We ran HSE06 on LuAg$_{4}$ (I4/m, tetragonal) and found that its bulk modulus B is 85 GPa. When NaZn$_{4}$As$_{3}$ (R$\bar{3}$m, rhombohedral) (uniaxially strained by -1.6% along [11$\bar{2}$0]) is calculated with PET-OMat-S (machine-learned potential), the average volume per atom is 21.0 Å³ per atom. When unstrained NaZn4As3 (R-3m) is measured, the volume is 20.61 Å³/atom (200 K, diffraction). When FeBi$_{2}$PbO$_{6}$ (R3, rhombohedral) (R3 ordering, 29% unlike pairs) is calculated with PET-OMat-S (machine-learned potential), the Debye temperature from elastic constants is 255.4 K. We ran HSE06 on cubic CaVO$_{3}$ (Pm$\bar{3}$m, cubic) and found that its average volume per atom is 10.7 Å³ per atom. We ran MVS on RbKAuP (P2$_{1}$/m, monoclinic) (remark: doubtful) and found that its direction-averaged hole mass m$_{h}$ (harmonic mean) is 1.760 m₀. When TaCo2Al5 (I4/mmm) is calculated with LDA, the heat of formation is -0.49 eV/atom. We ran PET-OMAD-S (machine-learned potential) on LiZnGe (P6$_{3}$/mmc, hexagonal) and found that its heat of formation is -0.22 eV/atom. When NbSn$_{2}$S$_{2}$Se$_{4}$ (C2/m, monoclinic) is calculated with rev-vdW-DF2, the heat of formation is -0.52 eV/atom. When Au$_{4}$AlGa$_{3}$O$_{8}$ (P1, triclinic) is calculated with MACE-MPA-0 (machine-learned potential) (remark: doubtful: it relaxed to a cell whose proportions differ from the given one's by over 8%), the wavenumber of the lowest-lying optical phonon at the Brillouin zone centre (negative if imaginary) is 31.90 cm⁻¹. We ran MACE-MPA-0 (machine-learned potential) on KP$_{3}$O$_{8}$ (C2/m, monoclinic) (remark: without LO-TO splitting) and found that its highest optical phonon frequency at Γ is 1214 cm⁻¹. When Zr$_{2}$Nb$_{2}$AlGa (P4mm, tetragonal) is calculated with PBEsol, the electronic DOS in a window of about ±0.4 eV centered on the Fermi energy is 0.861 states/eV per atom and the relative energy vs. P4/nmm ordering is 1.661 meV per atom. We ran PBEsol+DMFT on HfTaV$_{2}$C$_{4}$ (C2/m, monoclinic) (uniaxially strained by +1.5% along [100]) and found that its long-time d-shell moment in the paramagnet (maximum over sites) is 0.189 μ_B, its max. d-shell μ$_{inst}$ is 1.747 μ_B and its effective mass enhancement is 1.185. We ran PBEsol on Co$_{2}$FeAl$_{4}$ (I4mm, tetragonal) (remark: without LO-TO splitting) and found that its highest optical phonon frequency at Γ is 360 cm⁻¹. We ran r2SCAN on PtBi (P6$_{3}$/mmc, hexagonal) (cell parameters taken from PtSb) (remark: doubtful) and found that its ⟨v$_{F}$⟩ is 9.007 10⁵ m/s. When Cu$_{2}$TeBr$_{6}$ (R$\bar{3}$, rhombohedral) is calculated with MACE-MPA-0+D3(BJ) (machine-learned potential), the elastic stiffness c44 is 4.37 GPa and the Hill-averaged Poisson ratio is 0.305. When SrCuSeF (P4/nmm) (-1.5% biaxial strain in the (001) plane) is calculated with PBEsol, the theoretical lowest direct band-gap energy E$_{dir}$ is 1.331 eV. In experiments on SrCuSeF (P4/nmm), the band gap is 2.8 eV (film, UV-vis-NIR optical transmission). We ran PET-OMat-S+D3(BJ) (machine-learned potential) on Hf$_{2}$SnS$_{5}$Se (P3m1, trigonal) (+3% isotropic strain within the (0001) plane) and found that its elastic strain energy is 18.98 meV per atom and its mean in-plane normal stress in the tension-positive convention is 4.277 GPa. When ThCuPO (P4/nmm, tetragonal) (+2% (110) biaxial strain, out-of-plane dimension fixed) is calculated with GAM, the electronic DOS in a window of about ±0.2 eV centered on the Fermi energy is 0.059 states/eV per atom, the elastic strain energy is 8.998 meV per atom and the mean in-plane normal stress in the tension-positive convention is 4.997 GPa. When PCl5 (P21/c) is calculated with PET-OMat-S (machine-learned potential) (remark: doubtful: it includes the strain energy of another functional's geometry), the heat of formation is -0.79 eV/atom. Measurements on PCl5 (P4/n) find a formation enthalpy of -104.99 kcal/mol. We ran HISS on Mn$_{2}$Ni$_{4}$PtPd (Pmmm, orthorhombic) and found that its electronic DOS in a window of about ±0.2 eV centered on the Fermi energy is 0.212 states/eV per atom, its spin polarization near the Fermi level is -25.81 % and its largest on-site spin moment is 4.451 μ_B. When BaSrSbCl (R3m, rhombohedral) is calculated with PBEsol, the Debye temperature from elastic constants is 161.3 K. When Nb$_{3}$MoC$_{4}$ (I4/mmm, tetragonal) is calculated with r²SCAN+SOC, the heat of formation is -0.49 eV/atom. We ran SOGGA11-X on CsKOsO$_{4}$ (I$\bar{4}$, tetragonal) (cell parameters taken from CsRbOsO$_{4}$) and found that its theoretical VBM–CBM gap is 4.42 eV. We ran TASK on Na3AsS4 (I-42m) and found that its direction-averaged hole mass m$_{h}$ (harmonic mean) is 2.426 m₀. We ran PBEsol+DMFT on Pd$_{3}$Ga (P6$_{3}$/mmc, hexagonal) and found that its long-time d-shell moment in the paramagnet (maximum over sites) is 0.028 μ_B, its max. d-shell μ$_{inst}$ is 0.705 μ_B and its effective mass enhancement is 1.048. We ran PBEsol on rock-salt CaO (Fm-3m) (-3.6% biaxial strain in the (110) plane) and found that its average volume per atom is 12.9 Å³ per atom. In experiments on unstrained CaO (Fm-3m), the volume is 13.92 Å³/atom (300 K, diffraction). When Ca$_{2}$CdO$_{3}$ (C2/m, monoclinic) is calculated with SevenNet-l3i5 (machine-learned potential), the heat of formation is -2.34 eV/atom. We ran r²SCAN+SOC on C18H12AuS12 (P-1) and found that its electronic DOS in a window of about ±0.4 eV centered on the Fermi energy is 0.122 states/eV per atom. When BeZnSe$_{2}$ (Cm, monoclinic) is calculated with HSE06, the theoretical VBM–CBM gap is 3.46 eV. When Ti$_{3}$Cu (Pm$\bar{3}$m, cubic) (+1% isotropic strain within the (110) plane) is calculated with EAM (force field), the average volume per atom is 16.6 Å³ per atom. Experiment gives unstrained Ti3Cu (P4/mmm) a volume of 15.53 Å³/atom (diffraction). We ran r2SCAN on a 2D sheet of Sb$_{2}$S$_{3}$ (remark: doubtful: the cells may differ in a second way, such as a distortion that only some of them made, so their differences needn't come from the stated change) and found that its CBM depth below vacuum is 4.19 eV. We ran HSE06 on Ag2HfWO6 (Fm-3m) and found that its conduction-band effective mass is 0.46 m₀.